DFT results

With PBEsol, we obtain for MgAgCaSr (P-1) a volume of 30.2 Å³/atom.
With PBEsol, we obtain for AmCl3 (P63/m) a volume of 24.0 Å³/atom. Measurements on it find a volume of 24.86 Å³/atom (diffraction).
With PET-OMat-S (machine-learned potential), we obtain for AlLaO (P4/nmm) (+2% biaxial strain in the (001) plane) a volume of 23.3 Å³/atom.
With PBEsol, we obtain for Cd₂Mg₂S₃Se (C2) a volume of 24.5 Å³/atom.
With r²SCAN, we obtain for Ta₃Hf₂As₄ (Cm) a volume of 19.8 Å³/atom.
Calculations on Ni6Cu2SnPb11 (Pm) with r2SCAN+rVV10 yield a volume of 21.1 Å³/atom.
Calculations on C₈H₁₆N₂O₈S₂ (P-1) with PET-MAD-S 1.6+D3(BJ) (machine-learned potential) yield a volume of 8.9 Å³/atom. Experimentally, it has a volume of 9.32 Å³/atom (295 K, diffraction).
With SCAN, we obtain for RhPtMg₄ (Cmmm) a volume of 17.0 Å³/atom.
With LDA, we obtain for BiCdRbBr₆ (P312) (remark: doubtful: it relaxed to a cell whose proportions differ from the given one's by over 8%) a volume of 34.5 Å³/atom.
With HSE06+D3, we obtain for C₄H₆N₆O₃ (C2/c) (-1.2% biaxial strain in the (001) plane) a volume of 9.6 Å³/atom. Experiment gives unstrained C4H6N6O3 (C2/c) a volume of 9.76 Å³/atom (100 K, diffraction).
Calculations on Co₇Ti₃ (C2/m) (at 10 GPa) with MEAM (force field) yield a volume of 11.3 Å³/atom.
Calculations on wurtzite InN (P63mc) (+0.75% biaxial strain in the (0001) plane) with LDA yield a volume of 15.4 Å³/atom. As measured, unstrained InN (P63mc) has a volume of 15.39 Å³/atom (diffraction).